Simulation summary

rev-vdW-DF2 gives BaPd2P2 in I4/mmm (started as C2/m) a cell volume per atom of 19.7 Å3/atom.
SevenNet-l3i5 (machine-learned potential) gives tetragonal In6P3As2Sb in No. 115 a cell volume per atom of 29.1 Å3/atom.
PET-OMat-S+D3(BJ) (machine-learned potential) predicts that trigonal Ga4Te3S in No. 156 ((0001)-plane biaxial strain: -2%) has a cell volume per atom of 27.0 Å3/atom.
When unstrained Ni (Fm-3m) is measured, the volume is 10.94 Å³/atom (diffraction). EAM (force field) predicts that Ni (nickel) (uniaxial strain ∥ [110]: -1.5%) has a cell volume per atom of 10.8 Å3/atom.